DFT results

Within r2SCAN-L, Al_Ga (site 1 of 2) in BaGa₂O₄ in Cc, #9 (on 1 of 8 sublattice sites) is found to have a calculated widest gap in the density of states around E_F of 3.232 eV and a calculated electronic gap between occupied and empty levels of 3.232 eV. The (001) surface of Pd6CuAl2 in Fmmm (18.2 Å film) was studied in HSE03, where its calculated band gap equals 0.00 eV. The (10-10) surface of MoVC2 in P-3m1 (5.0 Å film) was studied in GGA-PBEsol, where its calculated band gap equals 0.00 eV. Within r²SCAN, P₂PrRu₂ in I4/mmm, #139 (remark: doubtful: it relaxed to a cell whose proportions differ from the given one's by over 8%) is found to have a density of states N(E) averaged over approximately E_F ± 0.4 eV of 0.684 states/eV per atom, a spin polarization near the Fermi level of 38.80 % and a maximum local spin moment of 2.095 Bohr magnetons. Within PET-OMat-S (machine-learned potential), Fe_Ni in Al₅NbNi₂ in C2/m, #12 (on 1 of 8 sublattice sites) is found to have a substitution energy E_sub of 0.63 eV. ZrTi3Nb2Sb2 in I4mm was studied in RPA@r2SCAN, where its mixing energy relative to Ti₂NbSb and Zr₂NbSb in the P4/mmm structure equals 29.09 meV per atom. Within GGA-PBEsol, Be_Mg in ordered Mg₀.₄Cd₀.₆S₀.₂Te₀.₈ in Cm, #8 (on 1 of 6 sublattice sites) is found to have a substitution energy E_sub of 1.14 eV. The (101̄0) surface of Ag₃Te in P6₃/mmc, #194 (10.7 Å thick) was studied in r²SCAN, where its mean distance to the closest neighbouring atom equals 2.836 Å, its slab thickness between the outermost nuclei equals 9.204 Å and its shortest interatomic distance d_min equals 2.786 Å. The (112̄0) surface of CoFe₃Mn₃ in R3m, #160 (3.6 Å thick) was studied in MEAM (force field) (remark: not the ground state), where its surface energy per unit area equals 1.96 J/m². Bi₂GaHf₂TaZr₃ in Amm2, #38 was studied in AM05, where its mean atomic volume equals 21.3 A^3/atom. Within GGA-PBEsol, the (100) surface of Ba₆CaMg in I4/mmm, #139 (9.5 Å thick) is found to have a calculated band gap of 0.00 eV. The (100) surface of Ag2F5 in C2/c (13.5 Å film) was studied in HSEsol, where its calculated band gap equals 0.00 eV. A (100) thin film of CoGaPtTi (≈10-Å-thick layer) was studied in HISS, where its density of states N(E) averaged over approximately E_F ± 0.2 eV equals 0.460 states/eV per atom. The (100) surface of BaCuFSe in P4/nmm, #129 (6.2 Å thick) was studied in GGA-PBEsol, where its surface energy per unit area equals 0.52 J/m². CoGeLaN in P4/nmm, #129 was studied in GGA-PBEsol, where its density of states N(E) averaged over approximately E_F ± 0.2 eV equals 0.520 states/eV per atom, its VRH shear modulus G equals 69.09 GPa, its Young's modulus E in the Hill approximation equals 179.1 GPa, its elastic stiffness constant C11 equals 208.0 GPa, its elastic stiffness constant C12 equals 109.4 GPa and its elastic stiffness constant C13 equals 104.8 GPa. Neutral V_Al in chalcopyrite AgAlS₂ in I4̄2d, #122 (cell size N_atoms = 40) was studied in LDA, where its calculated electronic gap between occupied and empty levels equals 0.000 eV. Within r2SCAN+D3(BJ)+SOC, the (110) surface of Hf3ZrRh2 in P4/mmm (4.6 Å film) is found to have a density of states N(E) averaged over approximately E_F ± 0.2 eV of 0.869 states/eV per atom. Within GGA-PBEsol, neutral Oᵢ in ordered HgS₀.₁₂₅Te₀.₈₇₅ in Fmm2, #42 (32-atom cell, chemical potentials of the pure elements) is found to have an energy of formation of -0.37 eV. The (101) surface of Cu2ZnI4 in I-42m (15.9 Å film) was studied in sX-LDA, where its calculated band gap equals 3.36 eV. Measurements on Cu2ZnI4 (I-42m) find a band gap of 3.1 eV (film, optical absorption). Ge_Si (next to 6 Hf, 2 Pd and 1 Si) in Hf₃Pd₄Si₄ in Immm, #71 (doped with 5% germanium) was studied in r²SCAN, where its lattice constant a equals 3.964 Å, its b-axis length equals 6.762 Å, its lattice parameter c equals 13.05 Å, its average nearest-neighbor distance at the 9-coordinate dopant site equals 2.752 Å and its volume change per atom equals 0.259 %. Within TASK, neutral Wᵢ in MoSe₂Te₄W₂ in P6̄m2, #187 (cell size N_atoms = 36) (remark: doubtful: the moment doesn't fit the electron count, so bands are partly filled on this k-mesh) is found to have a total magnetization of the cell of 0.876 Bohr magnetons and a maximum local spin moment of 0.275 Bohr magnetons. Within GGA-PBEsol, the (110) surface of AgCu₃ in P4/mmm, #123 (5.7 Å thick) (remark: doubtful) is found to have a density of states N(E) averaged over approximately E_F ± 0.2 eV of 0.390 states/eV per atom. A neutral Rh vacancy (4-fold site) in MgRh6Si4 in P-6m2 (33-atom cell, from the pure elements) was studied in HSE (remark: doubtful: it includes the strain energy of another functional's geometry), where its energy of formation equals 2.18 eV. The (110) surface of Ag₅Ti₂ in I4/mmm, #139 (8.2 Å thick) was studied in GGA-PBEsol, where its calculated band gap equals 0.00 eV.